## In2HgCu2S5 (space group Cm), temperature: 300
HSE06 results
lattice thermal conductivity along the c axis at 300 K (BTE, HSE06): 1.71 W/m-K

## CdAlSbS (space group Pmn21), temperature: 300, grain: 20
HSE06 results
lattice thermal conductivity along the c axis at 300 K (BTE, HSE06): 8.24 W/m-K

## GaSiO3 (space group P-31m), temperature: 300
HSE06 results
lattice thermal conductivity along the c axis at 300 K (BTE, HSE06): 28.23 W/m-K

## SnCdAg2Te4 (space group I-42m), temperature: 300
HSE06+D3 results
lattice thermal conductivity along the c axis at 300 K (BTE, HSE06): 0.80 W/m-K

## SiSe (space group Cmc21), temperature: 300
HSE06+D3 results
lattice thermal conductivity along the c axis at 300 K (BTE, HSE06): 14.59 W/m-K

## cubic SnBaO3 (space group Pm-3m), temperature: 300
HSE06 results
lattice thermal conductivity along the c axis at 300 K (BTE, HSE06): 7.95 W/m-K
measured: thermal conductivity 9.7 W/(m K) (cubic, ceramic, 298 K)

## zinc-blende BePo (space group F-43m), temperature: 300
HSE06 results
lattice thermal conductivity along the c axis at 300 K (BTE, HSE06): 57.24 W/m-K

## corundum-type Rh2O3, temperature: 300
HSE06 results
lattice thermal conductivity along the c axis at 300 K (BTE, HSE06): 86.10 W/m-K

## Hg2SnSiP4 (space group I-4), temperature: 300
HSE06 results
lattice thermal conductivity along the c axis at 300 K (BTE, HSE06): 2.68 W/m-K

## BiLuS3 (space group R3c), temperature: 300
HSE06 results
lattice thermal conductivity along the c axis at 300 K (BTE, HSE06): 2.17 W/m-K

## Zn2GeSiP4 (space group I-4), temperature: 300
HSE06 results
lattice thermal conductivity along the c axis at 300 K (BTE, HSE06): 29.70 W/m-K

## HgMgSi2P4 (space group I-4), temperature: 300
HSE06 results
lattice thermal conductivity along the c axis at 300 K (BTE, HSE06): 7.54 W/m-K

## Sc4CaSi3O13 (space group P63), temperature: 300
HSE06 results
lattice thermal conductivity along the c axis at 300 K (BTE, HSE06): 4.77 W/m-K

## LuLiTeS (space group P3m1), temperature: 300
HSE06 results
lattice thermal conductivity along the c axis at 300 K (BTE, HSE06): 3.52 W/m-K

## Ag2Ba4O7 (space group P21/c), temperature: 300
HSE06 results
lattice thermal conductivity along the c axis at 300 K (BTE, HSE06): 1.33 W/m-K

## half-Heusler CoTiSb, temperature: 300
HSE06 results
lattice thermal conductivity along the c axis at 300 K (BTE, HSE06): 26.87 W/m-K
measured: thermal conductivity 19 W/(m K) (polycrystal, 295 K)